{"formula": "tetragonal WRu3 intermetallic", "sg": "I4/mmm", "xc": "optB86b-vdW", "average volume per atom [Å3/atom]": 14.2}
{"formula": "monoclinic potassium yttrium bismuth sulfide K2YBiS4", "sg": "P2/m", "case": "+0.75% axial strain in the [100] direction", "xc": "HSE06", "lattice parameter along the a axis [Å]": 7.151, "cell length b [Å]": 4.069, "lattice parameter c [Å]": 7.697, "D_calc [g cm⁻³]": 3.925, "avg. NN distance rNN [Å]": 2.888, "shortest Y–X distance (X in the first shell) [Å]": 2.773}
{"formula": "tetragonal Al5PAs4", "sg": "I-4m2", "xc": "PBEsol", "hole eff. mass (directional harmonic avg.) [mₑ]": 0.255, "arithmetic mean of the Voigt and Reuss shear moduli [GPa]": 40.76, "Hill Young's modulus EH [GPa]": 103.5, "elastic constant C11 [GPa]": 137.8, "elastic constant C12 [GPa]": 31.21}
{"formula": "cubic Ag3AsSe4", "sg": "P-43m", "xc": "PBEsol", "formation energy per atom [eV/atom]": 0.01}
{"formula": "tetragonal cesium rubidium sodium selenide CsRbNa2Se2", "sg": "P4mm", "xc": "HSE06", "calculated Eg [eV]": 2.91}
{"formula": "monoclinic MgPb4TeS3Se", "sg": "Cm", "xc": "PBEsol", "longitudinal wave speed cL in a polycrystal [km s⁻¹]": 3.466, "transverse wave speed cT in a polycrystalline solid [km s⁻¹]": 1.938, "elastic-constant Debye temperature TD [K]": 216.3}
{"formula": "cubic V6RhGa intermetallic", "sg": "Pm-3", "xc": "HSE06", "compression modulus [GPa]": 220}
{"formula": "orthorhombic TiMoAl4 intermetallic", "sg": "Amm2", "xc": "PBEsol", "remark": "without LO-TO splitting", "ω_max(Γ) [cm^-1]": 380}
{"formula": "orthorhombic calcium zirconium niobium boride CaZrNb2B8", "sg": "Immm", "xc": "HSEsol", "density of states within about 0.4 eV of the Fermi energy [states/eV per atom]": 0.134}
{"formula": "rhombohedral titanium tin platinum sulfide TiSnPtS6", "sg": "R3", "case": "pressurized to 4 GPa", "xc": "rVV10", "average volume per atom [Å3/atom]": 19.5}
{"formula": "DyY2Si6", "sg": "R-3m", "xc": "PBEsol", "formation energy per atom [eV/atom]": -0.64}
{"formula": "cubic FeMo2Mn intermetallic", "sg": "F-43m", "xc": "MS2", "remark": "doubtful", "density of states within about 0.2 eV of the Fermi energy [states/eV per atom]": 0.946, "mean magnitude of the group velocity on the Fermi surface [10⁵ m/s]": 2.527, "spin polarization P close to the Fermi level [%]": 57.63, "largest local spin magnetic moment μ_spin [μB]": 2.849}
{"formula": "orthorhombic indium bismuth oxide InBiO4", "sg": "Cmcm", "xc": "r²SCAN", "lowest optical phonon frequency at Γ (imaginary shown as negative) [cm^-1]": 56.99}
{"formula": "tetragonal zirconium hafnium nitride ZrHf3N4", "sg": "I4/mmm", "xc": "PBEsol", "remark": "without LO-TO splitting", "ω_max(Γ) [cm^-1]": 525}
{"formula": "Mg2SiO4", "sg": "Cmc21", "case": "+2.4% biaxial strain in the (001) plane", "xc": "r²SCAN", "remark": "without LO-TO splitting", "ω_max(Γ) [cm^-1]": 899, "expt.": "unstrained Mg2SiO4 (spinel, Fd-3m): highest zone-centre phonon 837 cm⁻¹ (powder, micro-Raman)"}
{"formula": "tetragonal ScY3Ag2 intermetallic", "sg": "P4/mmm", "case": "in the LaY3Ag2 lattice", "xc": "HSEsol", "density of states within about 0.2 eV of the Fermi energy [states/eV per atom]": 0.994}